Simulation summary

B2 ruthenium aluminide [Pm-3m] | optB88-vdW | bulk elastic modulus 195 GPa [experimental value: bulk modulus = 208 GPa (polycrystal, experimental column of Table 8)]
CsCu₂Cl₃ [Cmcm] | HSE06 | calculated band-gap energy 3.79 eV [experimental value: CsCu2Cl3 (Cmcm): optical gap = 4.33 eV (film, 90 K, optical absorption)]
Ba₂HfNbO₆ [P4/mmm] | MACE-MPA-0 (machine-learned potential) | bulk elastic modulus 155 GPa
SiGe₂N₄ [P2₁/m], [001]–[010] shear strain: +4.5% | PBE | harmonic mean of the directional hole effective masses 1.379 m₀ | strain energy per atom 5.681 meV per atom | shear stress 3.364 GPa
LaPdSn [F-43m] | r2SCAN | E_f -0.86 eV atom⁻¹
ordered Sc₀.₅Al₀.₅N [R-3m], uniaxial ε_[11-20] = +3%, ε_⊥ = 0 | PBEsol | lowest zone-center optical phonon frequency (negative if imaginary) 195.9 1/cm
HfVSe₂Te₂, two-dimensional (2D) nanosheet | PBEsol | N(E) within ~0.2 eV of E_F 0.507 states/eV per atom | spin polarization near the Fermi level 62.62 % | max. atomic spin moment m_s 1.328 μB
wakefieldite (yttrium orthovanadate), -1.5% [110] uniaxial strain | MACE-MPA-0 (machine-learned potential) | volume per atom 13.9 Å³ per atom [experimental value: unstrained YVO4 (I41/amd): volume = 13.28 Å³/atom (diffraction)]